DFT results

Within r2SCAN+rVV10, Al4Sb3P (P-43m) is found to have an average volume per atom of 26.8 Å³ per atom.

Within CAM-B3LYP, lead dioxide (PbO₂) (Pnnm) is found to have an average volume per atom of 13.8 Å³ per atom. As measured, PbO2 (P42/mnm) has a volume of 13.88 Å³/atom (diffraction).

zinc-blende GaN (F-43m) was studied in GFN1-xTB (tight binding), where its average volume per atom equals 12.9 Å³ per atom. In experiments on GaN (P63mc), the volume is 11.52 Å³/atom (diffraction).

Within DFT-r2SCAN, K₄ZnSb₂ (R3̄m) is found to have an average volume per atom of 42.8 Å³ per atom.